First-principles data

| compound | symmetry | system | method | result | lab value |
|---|---|---|---|---|---|
| TiCu2Sb | P4/mmm | - | HISS | elastic Debye temperature 377.0 K | - |
| SiP | C2/m | +3% uniaxial strain along [010] | HSE06+D3(BJ) | calculated band gap 0.88 eV | unstrained SiP (Cmc21): band gap 1.71 eV |
| BaPtZn | P6_3/mmc | - | r²SCAN | density of states within about 0.2 eV of the Fermi level 0.417 states/eV per atom | - |
| TaIr2Cu | I4/mmm | - | HSE | elastic Debye temperature 339.6 K | - |